| formula | space group | system | method | result | measured |
|---|---|---|---|---|---|
| 4H diamond (C) | - | - | PBEsol | computed electronic band gap 4.4 eV | C (diamond, Fd-3m): band gap = 5.33 eV (indirect) |
| Al₄P₃As | No. 8 | - | HSE06 | computed max. energy gap near E_F 2.189 eV; computed HOMO-LUMO energy gap ΔE_HL 2.189 eV | - |
| ReSTe | No. 186 | - | LDA (VWN) | D(E) averaged from about 0.2 eV below to about 0.2 eV above E_F 0.762 states/eV per atom | - |
| Cd4Hg2S3Se3 | P1 | neutral Se vacancy (next to 3 Cd and 1 Hg), 24-atom cell | HSE06@PBE | computed max. energy gap near E_F 1.741 eV; computed HOMO-LUMO energy gap ΔE_HL 1.741 eV | - |
| cubic SrF₂ | - | - | r2SCAN+D4 | cell volume per atom 16 Å3/atom | volume = 15.54 Å³/atom (diffraction) |
| Th₃In₅ | No. 63 | mercury at the indium position (Hg_In) (site 2 of 3), substituted fraction x = 1/20 | MACE-MPA-0 (machine-learned potential) | substitution energy E_sub 0.1 eV | - |
| BiSb₃Se₂Te₄ | No. 8 | - | PBEsol0 | computed max. energy gap near E_F 0.702 eV; computed HOMO-LUMO energy gap ΔE_HL 0.702 eV | - |
| Na₂LiN₃C₃O₃ | No. 8 | - | r²SCAN | electron band mass 0.65 m_e | - |
| Sb₄SeTe₅ | No. 10 | atomically thin sheet, thickness 1 layer | PBE+D3(BJ) | EA 4.2 eV | - |
| (001)-oriented cristobalite-type GeO₂ surface | No. 92 | 9.1 Å slab | HSE03 | EA 5.7 eV | - |
| K2NiF4-type Sr₂VO₄ | - | - | PBE | length of lattice vector a 3.830 Å; lattice constant c 12.78 Å; theoretical density 5.139 g/cm^3; mean NN distance 2.113 Å; shortest interatomic distance 1.915 Å | a = 3.827, c = 12.548 Å (powder, 20 K, high-resolution synchrotron XRD) |
| Pb₄SnSe₄Te | No. 160 | - | PBE | computed max. energy gap near E_F 0.260 eV; computed HOMO-LUMO energy gap ΔE_HL 0.260 eV | Pb4SnSe4Te (alloy, Fm-3m): band gap = 0.14 eV (300 K, handbook value) |